{"compound": "Cs2PbTa2O7", "space_group": "#166", "method": "r2SCAN", "formation energy [eV/atom]": -2.44}
{"compound": "Cs2PtI4Cl2", "space_group": "#139", "method": "r2SCAN+rVV10", "formation energy [eV/atom]": -1.15}
{"compound": "SrCd2", "space_group": "Imma", "method": "r2SCAN", "volume [Å³/atom]": 28.9, "experiment": "volume = 28.46 Å³/atom (diffraction)"}
{"compound": "YFe5PS3", "space_group": "#6", "method": "r2SCAN", "density [g/cm³]": 5.13, "cohesive energy [eV/atom]": 4.54, "states at Fermi level [per eV per atom]": 0.285}
{"compound": "Ta3VCoOs3", "space_group": "#166", "method": "r2SCAN", "formation energy [eV/atom]": -0.30}
{"compound": "ordered K0.4Na0.6CdOF", "space_group": "#99", "method": "r2SCAN", "electronic permittivity by r2SCAN": 3.52}
{"compound": "CeOsIr", "space_group": "#74", "method": "r2SCAN", "volume [Å³/atom]": 18.2}
{"compound": "HfNiH", "space_group": "#63", "method": "r2SCAN", "density [g/cm³]": 11.95, "energy above competing phases [meV/atom]": 82, "cohesive energy [eV/atom]": 4.88, "states at Fermi level [per eV per atom]": 0.41}
{"compound": "Mn4NiPt3", "space_group": "P4/mmm", "method": "PBE", "largest atomic moment [μB]": 3.53, "magnetisation [T]": 0.00, "size of the spin polarisation at Fermi level [%]": 0.0, "lead of parallel spins over the best other order [meV per magnetic atom]": -316}
{"compound": "CsBiSe2", "space_group": "#166", "method": "HSE06", "calculated band gap [eV]": 1.66}
{"compound": "ScCr3S6", "space_group": "#146", "method": "r2SCAN", "largest atomic moment [μB]": 2.81, "magnetisation [T]": 0.58, "lead of parallel spins over the best other order [meV per magnetic atom]": 16}
{"compound": "Lu2O2Te", "space_group": "#164", "method": "r2SCAN", "shear modulus [GPa]": 68, "Young's modulus [GPa]": 169}
{"compound": "benitoite-type BaTiSi3O9", "method": "r2SCAN", "volume [Å³/atom]": 13.4, "experiment": "volume = 13.31 Å³/atom (diffraction)"}
{"compound": "Cs2LiLuBi2", "space_group": "#115", "method": "r2SCAN", "volume [Å³/atom]": 39.8}
{"compound": "NaMgVO4", "space_group": "#7", "method": "r2SCAN", "density [g/cm³]": 2.50, "cohesive energy [eV/atom]": 5.30}
{"compound": "Zn2FeO3", "space_group": "#36", "method": "r2SCAN+U", "largest atomic moment [μB]": 3.31, "magnetisation [T]": 0.00, "lead of parallel spins over the best other order [meV per magnetic atom]": -23}